DFT results

PtGeSTe in R3m was studied in WC, where its density of states within about 0.2 eV of the Fermi energy equals 0.510 states/eV per atom and its Fermi-surface average of v_F equals 8.351 10⁵ m/s.
Within DFT (LDA), B2NP in P-6m2 (at a pressure of 4 GPa) is found to have an electron effective mass m* of 0.09 m_0.
CsCr2P2 in I4/mmm was studied in DFT (r2SCAN), where its density of states within about 0.2 eV of the Fermi energy equals 0.325 states/eV per atom, its spin polarization near E_F equals -47.37 % and its largest atomic spin magnetic moment equals 2.497 μ_B.
Within optB88-vdW, ZnPbO2 in P4mm (uniaxial strain ε = +2% along [100]) is found to have a theoretical E_gap of 1.71 eV.
Within revPBE, germanium carbide (GeC) in P-6m2 (remark: doubtful) is found to have a density of states within about 0.2 eV of the Fermi energy of 0.382 states/eV per atom.
WMoSe2Te2 in P3m1 (-2% biaxial strain parallel to (0001)) was studied in rev-vdW-DF2, where its directional harmonic mean hole mass ⟨1/m_h*⟩⁻¹ equals 1.689 m_0 and its mean in-plane stress (negative in compression) equals -3.914 GPa.
Within DFT (LDA), Sc3BSn in Pm-3m (-1% uniaxial strain along [111]) (remark: without LO-TO splitting) is found to have a maximum zone-center phonon frequency (no LO-TO splitting) of 487 1/cm.
boron nitride (BN) in P-6m2 was studied in GFN1-xTB (tight binding) (remark: without LO-TO splitting), where its maximum zone-center phonon frequency (no LO-TO splitting) equals 1255 1/cm. Measurements on BN (hexagonal, P63/mmc) find a highest zone-centre phonon of 1370 cm⁻¹ (Lorentz oscillator parameters from literature infrared data).
berlinite (aluminium orthophosphate) in P3221 (uniaxial strain ε = -1.5% along [11-20]) was studied in HSE06@PBE, where its theoretical minimum vertical band gap equals 7.730 eV.
Sr3ZnO4 in Pm-3m was studied in MACE-MPA-0+D3(BJ) (machine-learned potential), where its lowest zone-center optical phonon frequency (negative if imaginary) equals -220.3 1/cm.
LiAg3Ir2O6 in C2/m (uniaxial strain ε = -2% along [010]) was studied in DFT-PBE, where its density of states within about 0.4 eV of the Fermi energy equals 0.480 states/eV per atom, its spin polarization near E_F equals -40.97 %, its largest atomic spin magnetic moment equals 0.620 μ_B, its energy difference ΔE with respect to the unstrained lattice equals 1.520 meV atom⁻¹ and its uniaxial stress (tension positive) equals -1.683 GPa.
Gd6Ru2Ga in Immm was studied in PBE+U, where its cell length a equals 9.457 Å, its unit-cell edge length b equals 9.531 Å and its lattice parameter c equals 10.47 Å.
LiCa2Ga in Fm-3m was studied in PBE+D3(BJ), where its theoretical E_gap equals 0.00 eV.
Ge3Hf3N8 in Imm2 was studied in HSE06@PBE, where its theoretical E_gap equals 1.79 eV.
Within r²SCAN+D3(BJ)-ATM, tungsten(IV) sulfide (WS2) in P63/mmc (-1.2% biaxial strain parallel to (0001)) is found to have a lowest zone-center optical phonon frequency (negative if imaginary) of 24.02 1/cm.
Co3NiSi8 in R-3m (-3% [1-100] uniaxial strain, lateral dimensions fixed) was studied in DFT-PBE, where its density of states within about 0.4 eV of the Fermi energy equals 0.263 states/eV per atom, its energy difference ΔE with respect to the unstrained lattice equals 11.05 meV atom⁻¹ and its uniaxial stress (tension positive) equals -9.271 GPa.